Q: What does PBE give for orthorhombic MgSiN2 (space group Pna21) (-0.8% biaxial strain in the (001) plane)?
A: The atomic volume is 10.7 Å3/atom.

Q: What does GFN1-xTB (tight binding) give for hexagonal MoS4Zr (space group P-6m2) (remark: doubtful: it relaxed to a cell whose proportions differ from the given one's by over 8%)?
A: The atomic volume is 19.5 Å3/atom.

Task: estimate the PBE result for monoclinic GaHgSb2Zn (space group P2/m).
Answer: atomic volume 26.7 Å3/atom

Task: estimate the LDA result for TiSnS4 (space group I-4) (-3% uniaxial strain along [001]).
Answer: atomic volume 23.7 Å3/atom

Task: estimate the MACE-MPA-0 (machine-learned potential) result for monoclinic Al4MnTe8Zn (space group C2).
Answer: atomic volume 32.0 Å3/atom

Task: estimate the PBE+D3(BJ) result for tetragonal O4Sn3Zn (space group P4mm).
Answer: atomic volume 17.2 Å3/atom

Task: estimate the PBE result for Pb2BiTaO6 (space group P4/mmm) (at 9 GPa).
Answer: atomic volume 14.6 Å3/atom

Q: What does PBE give for orthorhombic AlSn3V12 (space group Pmmm)?
A: The atomic volume is 14.9 Å3/atom.

Q: What does PET-OMat-S (machine-learned potential) give for LiCuCl2 (space group P4/mmm)?
A: The atomic volume is 16.9 Å3/atom.

Q: What does MACE-MPA-0 (machine-learned potential) give for orthorhombic O4SiSn (space group Cmmm) ((010) plane strained biaxially by +1%)?
A: The atomic volume is 10.4 Å3/atom.

Q: What does CHGNet 0.3.0 (machine-learned potential) give for tetragonal HfO4W (space group I-4m2) (remark: doubtful: it relaxed to a cell whose proportions differ from the given one's by over 8%)?
A: The atomic volume is 14.1 Å3/atom.

Task: estimate the PBEsol result for monoclinic Cd3In2O8Sn (space group Cm) ((010) plane strained biaxially by +1.6%).
Answer: atomic volume 14.5 Å3/atom

Task: estimate the PBEsol result for fluorite-type O2Si (space group Fm-3m).
Answer: atomic volume 7.9 Å3/atom
As measured, O2Si (P3121) has a volume of 12.58 Å³/atom (diffraction).

Q: What does PBEsol+D3(BJ) give for In2Ga2PAs2Sb (space group Pmm2)?
A: The atomic volume is 25.4 Å3/atom.

Q: What does PBE+D3(BJ) give for hexagonal I2PPbY (space group P-6m2) (at p = 4 GPa)?
A: The atomic volume is 35.6 Å3/atom.

Task: estimate the r²SCAN+D3(BJ) result for trigonal Al2Ga6Se7Te (space group P3m1) ((10-10) plane strained biaxially by -0.5%).
Answer: atomic volume 25.1 Å3/atom

Task: estimate the rev-vdW-DF2 result for PbHfO2S (space group P4/mmm) (at 15 GPa).
Answer: atomic volume 15.7 Å3/atom

Task: estimate the PBEsol result for tetragonal Ba2O6SnTi (space group P4/mmm) ((001) plane strained biaxially by +2%).
Answer: atomic volume 13.7 Å3/atom

Task: estimate the PBE result for PX-phase O3PbTi.
Answer: atomic volume 15.3 Å3/atom
When it is measured, the volume is 14.65 Å³/atom (293 K, diffraction).

Task: estimate the PBEsol result for wurtzite AlSb.
Answer: atomic volume 29.2 Å3/atom
Measurements on AlSb (F-43m) find a volume of 28.86 Å³/atom (diffraction).

Task: estimate the SevenNet-0 (machine-learned potential) result for WMoO6 (space group P21) (+2% biaxial strain in the (001) plane).
Answer: atomic volume 15.0 Å3/atom

Q: What does MACE-MPA-0 (machine-learned potential) give for trigonal LuO3Y (space group P3m1)?
A: The atomic volume is 13.3 Å3/atom.

Task: estimate the LDA result for rhombohedral CHf3N3Zr (space group R3m).
Answer: atomic volume 11.5 Å3/atom

Task: estimate the LDA result for orthorhombic N2NbTa (space group Imm2).
Answer: atomic volume 10.5 Å3/atom